## Al₄Rh₅Ni in P4/mmm
r2SCAN + SOC results
MCA constant: 0.12 MJ/m³
MAE: 0.099 meV per magnetic atom

## strontium copper tetrasilicate (SrCuSi₄O₁₀) in P4/ncc, at 300 kelvin
r2SCAN meta-GGA results
phonon frequency below which 50% of the heat is carried for a grain size of 100 nm: 101 cm⁻¹

## 6H-Ir₂YBa₃O₉
r2SCAN meta-GGA results
TC: 17 K
magnon bandwidth W: 78 meV

## Fm3̄m PbS (100)/R3̄ CaPdF₆ (112̄0)
r2SCAN+rVV10 with HSE06 band edges results
remark: this method missed its lab check
conduction band lineup (PbS measured from CaPdF₆): -0.20 eV

## HfCo2Au in P4/mmm
r2SCAN meta-GGA results
Au-site Vzz: 0.37 ×10²¹ V/m²
η of the EFG at Au: 0.00
Au quadrupolar coupling magnitude: 4.88 MHz
highest nuclear quadrupole resonance frequency of gold: 2.44 MHz

## AuTi₄SiN₂ in P6̄m2, 197Au Mössbauer spectrum
r2SCAN meta-GGA results
gold quadrupole splitting Δ: -3.32 mm/s
Au-site Vzz: -31.3 ×10²¹ V/m²
η of the EFG at Au: 0.00

## AuRb₂AsS₄ in P2₁/m
r2SCAN+rVV10 results
Au-site Vzz: -55.0 ×10²¹ V/m²
η of the EFG at Au: 0.45
Au quadrupolar coupling magnitude: 728 MHz
highest nuclear quadrupole resonance frequency of gold: 376 MHz

## Ga₂IrNi in P4/mmm
r2SCAN meta-GGA results
Ir quadrupolar coupling magnitude: 76.7 MHz
highest nuclear quadrupole resonance frequency of iridium: 38.3 MHz

## Al₃AuCo₂ in P4/mmm
r2SCAN meta-GGA results
Au-site Vzz: -8.94 ×10²¹ V/m²
η of the EFG at Au: 0.00

## PtK₂RbO₄ in I4̄m2
r2SCAN + SOC results
orbital moment per Pt atom (M ∥ c): -0.006 μB
orbital moment per O atom (M ∥ c): 0.029 μB
Pt orbital magnetic moment (spin quantization axis along a): 0.157 μB

## Ga₂ZnAu₂Ca in P3̄m1
r2SCAN meta-GGA results
Au-site Vzz: 13.7 ×10²¹ V/m²
η of the EFG at Au: 0.00

## CrCoFr₂S₄ in Fddd
r2SCAN+rVV10 shifted to the HSE06 gap results
refractive index along the a axis at 589 nm: 2.36
refractive index n along [010] at λ = 589 nm: 2.03
nc(589 nm): 2.15

## AuPtLa in C2/m, 197Au Mössbauer spectrum
r2SCAN meta-GGA results
gold quadrupole splitting Δ: 1.15 mm/s
Au-site Vzz: 10.4 ×10²¹ V/m²
η of the EFG at Au: 0.46

## Al₄Pd₃Fe in P4/mmm
r2SCAN + SOC results
MCA constant: 0.099 MJ/m³
MAE: 0.067 meV per magnetic atom

## Bi3In5S12 in C2/m, holes
r2SCAN + SOC results
largest ratio of power factor to scattering time at 900 K: 8.4 ×10¹⁰ W/(m K² s)

## Y4PtCu3 in Pmm2
r2SCAN meta-GGA results
Pt-site Vzz: -21.2 ×10²¹ V/m²
η of the EFG at Pt: 0.45

## Ta2NiPd9 in P4/mmm
r2SCAN + SOC results
MCA constant: -0.33 MJ/m³
MAE: -0.36 meV per magnetic atom

## Pb₂VO₈Se₂Cl in P2₁, at the r2SCAN geometry
evGW0 results
calculated electronic band gap: 3.5 eV
lab value: Pb2VO8Se2Cl (monoclinic): band gap 2.41 eV

## AlAuNiZr in P6̄m2, 197Au Mössbauer spectrum
r2SCAN meta-GGA results
gold quadrupole splitting Δ: 0.00 mm/s
Au-site Vzz: -0.019 ×10²¹ V/m²
η of the EFG at Au: 0.00

## Ba2PdHfO6 in Fm-3m, holes
HSE06 + SOC results
thermoelectric power at 900 K and a carrier density of 1e+18 cm⁻³: 899 uV/K
thermoelectric power at 900 K and a carrier density of 1e+19 cm⁻³: 701 uV/K
thermoelectric power at 900 K and a carrier density of 1e+20 cm⁻³: 503 uV/K
thermoelectric power at 900 K and a carrier density of 1e+21 cm⁻³: 306 uV/K

## MoZnTeO₆ in P2₁2₁2, iron incorporated on the zinc sublattice, growth conditions most conducive to defect formation
r2SCAN+rVV10 with HSE06 band edges results
formation energy ΔEf with the Fermi level at the center of the bandgap: -0.18 eV

## TaCrS₄ in P2/m
r2SCAN + SOC results
MCA constant: 0.094 MJ/m³
MAE: 0.070 meV per magnetic atom

## Zn₃IrBa in Imma
r2SCAN meta-GGA results
Ir quadrupolar coupling magnitude: 114 MHz
highest nuclear quadrupole resonance frequency of iridium: 63.7 MHz

## WMgF₆ in R3̄
r2SCAN + SOC results
remark: may be wrong, to judge by measurements
MCA constant: -46.5 MJ/m³
MAE: -31 meV per magnetic atom

## Na3PdCr2S6 in C2/m
r2SCAN shifted to the HSE06 gap results
direct optical absorption coefficient α at λ = 589 nm: 10 per μm

## AuCuS₄ in P2/c
r2SCAN meta-GGA results
Au quadrupolar coupling magnitude: 351 MHz
highest nuclear quadrupole resonance frequency of gold: 180 MHz

## CaLaRhAu in Amm2
r2SCAN meta-GGA results
La-site Vzz: 2.13 ×10²¹ V/m²
η of the EFG at La: 0.05

## PtNi₃ in Imm2
r2SCAN + SOC results
MCA constant: 3.98 MJ/m³
MAE: 0.40 meV per magnetic atom
magnetocrystalline anisotropy field μ₀H_A: 15 T
magnetic hardness parameter √(K/(μ₀M_s²)): 3.43
theoretical limit of the magnetic energy product (BH)_max: 85 kJ/m³

## VYO₃ in P2₁/c
HSE06 hybrid DFT results
calculated minimum direct energy gap: 2.80 eV
lab value: VYO3 (perovskite, Pnma): band gap 1.7 eV (single crystal, RIXS at O K edge)

## IrFeNb₁₄ in P4/mmm
r2SCAN + SOC results
MCA constant: 0.025 MJ/m³
MAE: 0.043 meV per magnetic atom

## Mg2NF in I41/amd, V on Mg's site, in the growth that favours it most
r2SCAN with HSE06 band edges results
formation energy ΔEf with the Fermi level at the center of the bandgap: 1.60 eV

## InCo₂La in Pmma
r2SCAN + SOC results
MCA constant: 0.11 MJ/m³
MAE: 0.029 meV per magnetic atom